First-principles data

[AM05] BaYSe2F (P4/mmm): calculated Eg (direct) = 1.724 eV
[r2SCAN] Fe6Al3VSi2 (Cmmm), +0.8% [001] uniaxial strain: length of lattice vector a = 3.937 angstrom, unit-cell parameter b = 11.80 angstrom, lattice parameter c = 5.683 angstrom, density ρ = 6.578 g/cm^3, nearest-neighbor distance averaged over all atoms = 2.394 angstrom, shortest Al–X distance (X in the first shell) = 2.451 angstrom
[HSE06] Mn3Pt (P63/mmc), on the lattice of Mn3Pb: calculated E_gap = 0.00 eV; vs experimental value: unstrained Mn3Pt (cubic L1_2, Pm-3m): band gap 0 eV (metallic, no gap)
[HSE06] ScBiO4 (C2/c) (remark: doubtful): hole conductivity effective mass (directional harmonic mean) = 4.460 m_0
[PET-OMAD-S (machine-learned potential)] ordered Ge0.1Si0.9 (Imm2): softest optical mode frequency at q = 0 (negative if unstable) = 92.62 1/cm, average lattice thermal conductivity at 300 K = 42.51 W/m-K, κl,avg (300 K, no isotope scattering) = 45.50 W/m-K; vs experimental value: Ge0.1Si0.9 (alloy, Fd-3m): thermal conductivity 10 W/(m K) (323 K, approximate value, thin film)
[PBEsol] Pb2Cl5F (I4mm) (remark: doubtful: the cell and its end members may not have kept one structure): energy relative to the composition-weighted average of PbF3 and PbCl3 in their Fm-3m forms = -8.372 meV atom⁻¹
[r2SCAN] CuAgAl2S2Se2 (P1): softest optical mode frequency at q = 0 (negative if unstable) = 49.63 1/cm
[HISS] KLaSe2 (R-3m): calculated Eg (direct) = 3.786 eV
[PET-OMAD-S (machine-learned potential)] MgTlSb (P4/nmm): softest optical mode frequency at q = 0 (negative if unstable) = 41.27 1/cm
[SevenNet-l3i5 (machine-learned potential)] BaLiN (I4mm): E_f = 0.10 eV/atom
[r2SCAN+SOC] LaAgSi (I41md), on the lattice of LaZnSi: density of states N(E) averaged over approximately EF ± 0.2 eV = 0.652 states/eV per atom
[HSE12+SOC] LaRuRh2B (P4/mmm), at the lattice parameters of ScRuRh2B: density of states N(E) averaged over approximately EF ± 0.2 eV = 0.360 states/eV per atom
[r2SCAN] ReAlSi (P4/nmm): E_f = -0.53 eV/atom
[PET-MAD-S 1.6+D3(BJ) (machine-learned potential)] Mg2TaN3 (C2/m): softest optical mode frequency at q = 0 (negative if unstable) = 46.11 1/cm
[HSEsol] In6WO12 (R-3): calculated E_gap = 3.83 eV
[optPBE-vdW] YAgP (P-6m2): density of states N(E) averaged over approximately EF ± 0.2 eV = 0.562 states/eV per atom, average vF = 4.163 10⁵ m/s, direction-averaged ωp = 3.798 eV, free-carrier plasma energy in the ab plane = 3.822 eV, ωp ∥ c = 3.750 eV, ⟨ρλ⟩ (orientational average) = 15.31 10⁻¹⁶ Ω m²
[optB88-vdW] Sb6S3Se2Te4 (Cm), at 1.5 GPa: volume per atom = 29.3 Å³/atom
[GW (G0W0 from HSE06)] zinc-blende ZnS (F-43m), +1% biaxial strain in the (110) plane: calculated E_gap = 3.77 eV; vs experimental value: unstrained ZnS (β, F-43m): band gap 3.54 eV (300 K)
[PBEsol] NbRhAg2 (P4/mmm): softest optical mode frequency at q = 0 (negative if unstable) = 86.48 1/cm
[LDA] TiNb7 (P4/mmm): density of states N(E) averaged over approximately EF ± 0.2 eV = 1.686 states/eV per atom
[PBEsol] ordered Cs0.5Rb1.5Se (P-4m2): single-crystal elastic constant C13 = 9.56 GPa, single-crystal elastic constant C33 = 25.58 GPa, single-crystal elastic constant C44 = 5.34 GPa, Poisson's ratio (Voigt–Reuss–Hill average) = 0.314, polycrystalline longitudinal sound velocity = 2.587 km s⁻¹, S-wave velocity of the polycrystalline material = 1.347 km s⁻¹
[HISS] Cs2CrF5 (P4/mmm): magnetization M = 0.00 μ_B/atom
[r2SCAN] MnCo3 (R-3m): volume per atom = 11.7 Å³/atom
[rVV10] BiSb3S4Br4 (P1): hole conductivity effective mass (directional harmonic mean) = 0.969 m_0, shear modulus (VRH average) = 11.20 GPa, VRH-averaged elastic modulus E = 29.19 GPa, highest zone-center phonon frequency of the computed cell = 292.9 1/cm, energy relative to the composition-weighted average of SbSBr and BiSBr in their C2/m forms = -2.619 meV atom⁻¹, Poisson's ratio (Voigt–Reuss–Hill average) = 0.303
[PBEsol] CaPtSi3 (I4mm): density of states N(E) averaged over approximately EF ± 0.2 eV = 0.275 states/eV per atom, direction-averaged ωp = 4.726 eV, free-carrier plasma energy in the ab plane = 4.974 eV, ωp ∥ c = 4.184 eV, ⟨ρλ⟩ (orientational average) = 16.52 10⁻¹⁶ Ω m², (ρλ)_ab = 15.48 10⁻¹⁶ Ω m²
[HSE06] In2Se5 (I4/m): calculated E_gap = 2.01 eV
[WC] Ba4AsSe2Cl (P2/m): calculated Eg (direct) = 0.524 eV
[LDA] ReNb2S2Se4 (P3m1) (remark: doubtful): E_f = -0.69 eV/atom
[PET-MAD-S 1.6 (machine-learned potential)] GaBAsSb (P3m1): volume per atom = 20.6 Å³/atom
[PET-OMat-S (machine-learned potential)] Ba3Sr3P3ICl2 (Cm): bulk modulus B0 = 27 GPa
[r2SCAN] Ni4AlGe3 (Im-3m): density of states N(E) averaged over approximately EF ± 0.2 eV = 0.375 states/eV per atom
[r2SCAN+SOC] Au2PdCuIn2 (P-4m2): volume per atom = 20.0 Å³/atom